| Crystal | Symmetry | Case | Method | Remark | Result | measured |
|---|---|---|---|---|---|---|
| In3PAs2 | Cmc21 | - | DFT (LDA) | doubtful: it includes the strain energy of another functional's geometry | ΔEf -0.2 eV per atom | - |
| Al3GaN3P | Amm2 | - | DFT (r2SCAN) | without LO-TO splitting | highest Γ-point phonon frequency 604 1/cm | - |
| ZnPdAgMg | F-43m | - | MACE-MPA-0 (machine-learned potential) | - | polycrystalline shear modulus in the Voigt-Reuss-Hill approximation 24.33 GPa; Young's modulus (Voigt–Reuss–Hill average) 66.69 GPa; elastic stiffness constant C11 95.83 GPa; elastic stiffness constant C12 80.63 GPa; elastic stiffness constant C44 50.22 GPa; Poisson's ratio from the Hill-averaged bulk and shear moduli 0.370 | - |
| Cd3SSe2 | I-4m2 | - | DFT (r2SCAN) | - | ΔEf -0.8 eV per atom | - |
| GaSr3O | Pm-3m | - | optB88-vdW | - | volume per atom 27 Å³/atom | - |
| Mg2Ge | P4/nmm | - | DFT (PBEsol) | - | resistivity ρ at 300 K 32 μΩ·cm | - |
| zinc-blende BeS | F-43m | -1% uniaxial strain along [001] | PBEsol on HSE06 bands with spin–orbit coupling | - | orientation-averaged electron mobility at 300 K 572.9 cm2/V·s; μe along the stress axis at 300 K 289.2 cm2/V·s; mean electron mobility transverse to the applied stress at 300 K 714.7 cm2/V·s; hole mobility μh at 300 K (averaged over directions) 161.3 cm2/V·s; hole mobility parallel to the applied stress at 300 K 160.4 cm2/V·s; mean transverse hole mobility μh (⊥ loading axis, T = 300 K) 161.8 cm2/V·s | - |
| Zn4Cu2Mg | I4/mmm | - | DFT (PBEsol) | - | DOS within ~0.2 eV of EF 0.306 states/eV per atom | - |
| Sc2O2S | P-3m1 | - | DFT (PBEsol) | - | lowest optical-branch frequency at the BZ center (negative for an imaginary mode) 193.7 1/cm; ⟨ε∞⟩ 6.483; κl,avg (300 K) 15.77 W/(m·K); lattice thermal conductivity perpendicular to the c axis at 300 K 17.60 W/(m·K); c-axis lattice thermal conductivity at 300 K 12.11 W/(m·K); lattice thermal conductivity (κxx + κyy + κzz)/3 at 300 K with one isotope per element 15.92 W/(m·K) | - |
| γ-Mg2GeO4 | - | - | PET-OMAD-S (machine-learned potential) | without LO-TO splitting | highest Γ-point phonon frequency 747 1/cm | highest zone-centre phonon 777 cm⁻¹ (powder, Raman) |
| SnTiZn2O6 | R3 | - | DFT (PBEsol) | - | theoretical smallest valence-to-conduction band gap at the same k-point 2.897 eV | - |
| VMgGe | P4/nmm | at 4 GPa | DFT (LDA) | - | volume per atom 15 Å³/atom | - |